Simulation summary

BeCP2 (space group I-42d) by PET-OMat-S (machine-learned potential) => V/N 19.3 Å³/atom
CoLi2Mn (space group P4/mmm) by rVV10 => net spin moment 1.01 Bohr magnetons per atom
MgCN2 (space group C2/m) by rev-vdW-DF2 => heat of formation -0.74 eV per atom; vs experimental value: MgCN2 (R-3m): formation enthalpy -60.3 kcal/mol (298 K)
Al2HfTi2Zn2 (space group P2/m) by r2SCAN+SOC => density of electronic states g(E) within roughly 0.4 eV on either side of the Fermi level 0.673 states/eV per atom
Fe3In (space group P63/mmc) by PBEsol => heat of formation 0.10 eV per atom
Al3As3BSb (space group Amm2), -2% uniaxial deformation along [001] by HSE06 => length of lattice vector a 3.950 Å, lattice constant b 7.930 Å, cell parameter along the c axis 11.03 Å, ρ_calc 4.213 g/cc, mean nearest-neighbor separation 2.294 Å, shortest Sb–X distance (X in the first shell) 2.357 Å
Hf2Ir2Co2InZn (space group P-4m2) by PET-OMat-S (machine-learned potential) => elastic stiffness constant C44 72.22 GPa, isotropic Poisson ratio (VRH) 0.321, vL (polycrystal) 4.296 km/s, polycrystalline transverse sound velocity 2.204 km/s, Debye temperature ΘD from the average sound velocity 292.5 K
Ba2Bi2Zn (space group Cmc21), constrained to the Ba2CdBi2 lattice by HSE06 => calculated energy gap 0.28 eV
Ga4Se3S (space group P63mc), -2.4% uniaxial strain along [1-100] by rev-vdW-DF2 => electron effective mass 0.13 mₑ
BaMn2PBi (space group I4mm) by LDA (remark: not the ground state; doubtful: it includes the strain energy of another functional's geometry) => heat of formation -0.37 eV per atom
CTe2 (space group Pbcn), pressure: 2 GPa by rVV10 => V/N 28.8 Å³/atom
As2B5N3 (space group Cm), (001) biaxial strain, ε = +2% by r2SCAN => length of lattice vector a 9.745 Å, lattice constant b 2.965 Å, cell parameter along the c axis 7.166 Å, ρ_calc 4.554 g/cc, mean nearest-neighbor separation 1.681 Å, shortest As–X distance (X in the first shell) 1.976 Å
MnFeCo3Ni3 (space group P4mm), +3.6% biaxial strain in the (001) plane by PET-OMat-S (machine-learned potential) => ΔE vs. the undeformed cell 13.60 meV/atom, average in-plane normal stress (+ tensile, − compressive) 4.872 GPa
A-La2O3 by GW (G0W0@HSE06) => calculated energy gap 5.74 eV; vs experimental value: band gap 5.5 eV (optical edge)
SSn2Te (space group R-3m) by LDA => heat of formation -0.38 eV per atom
Pt2Ga (space group P63/mmc), on the lattice of Pt2Al by HSE06 => density of electronic states g(E) within roughly 0.2 eV on either side of the Fermi level 0.201 states/eV per atom